Task: estimate the DFT-r2SCAN result for IrCoTi2P2 in #26.
Answer: volume 12.9 A^3/atom

Q: What does DFT-r2SCAN give for CsNaF2 in Cmcm?
A: The volume is 20.6 A^3/atom.

Q: What does DFT-r2SCAN give for AlRbF4 in #127?
A: The volume is 13.7 A^3/atom.
When it is measured, the volume is 13.84 Å³/atom (diffraction).

Q: What does DFT-r2SCAN give for Ag4TiLi5 in #129?
A: The volume is 16.3 A^3/atom.

Q: What does DFT-PBE give for TaBaF7 in #146?
A: The volume is 15.0 A^3/atom.

Q: What does r2SCAN+D4 give for As2F4 in #58?
A: The volume is 16.6 A^3/atom.

Q: What does DFT-r2SCAN give for RbIF6 in #225?
A: The volume is 27.7 A^3/atom.

Task: estimate the DFT-r2SCAN result for Cd4Zr2O in #164.
Answer: volume 19.1 A^3/atom

Task: estimate the DFT-PBE result for ScY2B5 in #63.
Answer: volume 12.8 A^3/atom

Q: What does r2SCAN+rVV10 give for AlKTe2 in #15?
A: The volume is 35.7 A^3/atom.

Q: What does r2SCAN+rVV10 give for Ta3AgBa2O10 in #12?
A: The volume is 14.6 A^3/atom.

Q: What does r2SCAN+rVV10 give for In2Zn2S5 in #186?
A: The volume is 21.8 A^3/atom.
Experiment gives In2Zn2S5 (R3m) a volume of 22.00 Å³/atom (diffraction).

Task: estimate the DFT-r2SCAN result for ScLiSiO4 in #31.
Answer: volume 11.3 A^3/atom
Experiment gives ScLiSiO4 (Pnma) a volume of 10.70 Å³/atom (diffraction).

Q: What does DFT-PBE give for AlCa3 in #63?
A: The volume is 34.7 A^3/atom.

Q: What does DFT-r2SCAN give for TiScLiO4 in #26?
A: The volume is 10.8 A^3/atom.

Q: What does DFT-r2SCAN give for CuLu2PS2 in #12?
A: The volume is 20.2 A^3/atom.